{"formula": "ordered Hf0.5Zr0.5O2", "sg": "I-4m2", "xc": "PBE0@PBE", "calculated band gap [eV]": 6.8}
{"formula": "AsNbS4", "case": "two-dimensional crystal", "xc": "RPBE+SOC", "density of states within about 0.2 eV of the Fermi level [states/eV per atom]": 0.135}
{"formula": "In5BSbPAs4", "sg": "Pm", "xc": "PBE", "mean distance from the B site to its 4 nearest neighbours [Å]": 2.265}
{"formula": "ZnAg", "sg": "P4/mmm", "case": "initially P4/mmm", "xc": "PBEsol", "elastic constant C13 [GPa]": 113.2, "elastic constant C33 [GPa]": 114.2, "elastic constant C44 [GPa]": 68.44, "Poisson's ratio (Hill average)": 0.403, "longitudinal speed of sound in a polycrystal [km/s]": 3.923, "transverse speed of sound in a polycrystal [km/s]": 1.583}
{"formula": "alpha-lithium aluminate", "sg": "R-3m", "case": "[0001] axis strained uniaxially by -1.5%", "xc": "r2SCAN", "remark": "without LO-TO splitting", "highest zone-center phonon frequency [cm⁻¹]": 734}
{"formula": "ScB4P5", "sg": "R3m", "xc": "GFN1-xTB (tight binding)", "density of states within about 0.2 eV of the Fermi level [states/eV per atom]": 0.964}
{"formula": "rock-salt AgCl", "sg": "Fm-3m", "case": "+1% biaxial strain in the (001) plane, other dimensions held", "xc": "PBEsol", "hole mass (harmonic mean over directions) [m_e]": 0.614}
{"formula": "ordered In0.5Ga0.5P", "sg": "Pmn2_1", "case": "(001) in-plane biaxial strain of -2.25%", "experiment": "unstrained In0.5Ga0.5P (alloy, F-43m): band gap 1.9 eV (295 K)", "xc": "PBEsol", "calculated band gap [eV]": 0.8}
{"formula": "TlLa3", "sg": "Pm-3m", "case": "(001) in-plane biaxial strain of -2.4%", "experiment": "unstrained TlLa3 (Pm-3m): volume 32.39 Å³/atom (diffraction)", "xc": "CHGNet 0.3.0 (machine-learned potential)", "volume [Å³ per atom]": 33}
{"formula": "Sn5Nb6Gd", "sg": "R-3m", "xc": "PBE+U", "volume [Å³ per atom]": 21}
{"formula": "Sc5N4P", "sg": "I4/m", "xc": "PBE", "lattice constant a [Å]": 7.388, "lattice constant c [Å]": 4.761, "density [g/cm³]": 3.985, "mean distance to the nearest neighbour [Å]": 2.208, "shortest distance from P to its first shell of neighbours [Å]": 2.380, "longest distance from P to its first shell of neighbours [Å]": 2.508}
{"formula": "TiHfPbCaO6", "sg": "Pm", "case": "under 6 GPa", "xc": "r2SCAN", "remark": "doubtful", "hole mass (harmonic mean over directions) [m_e]": 0.937}